Simulation summary

According to r²SCAN, Ca(SH)2 (Pnnm) has a calculated E_gap of 3.76 eV.

According to PBEsol+DMFT at 600 K with a fixed double counting, paramagnetic, AlNiY (#189) (double counting: fixed, bands: pbesol, kelvin: 600) has a paramagnetic DMFT band gap of 0.0 eV, an effective mass enhancement from dynamical mean-field theory of 1.10, a Sommerfeld parameter γ per f.u. in dynamical mean-field theory (DMFT) of 6.5 mJ/(mol K²), a maximum single-axis long-lived local moment of the paramagnetic phase from DMFT of 0.00 μ_B and a maximum instantaneous local moment along a single axis (DMFT) of 1.00 μ_B.

According to DD-r²SCANH with spin-orbit coupling, InBiS3 (#11) has a calculated E_gap of 1.23 eV. Measurements on InBiS3 (Pnma) find a band gap of 1.3 eV (film, 500 nm, optical absorption).

According to r²SCAN, a (001) slab of Ruddlesden-Popper ZrBa2O4 has a VBM depth below vacuum of 3.90 eV.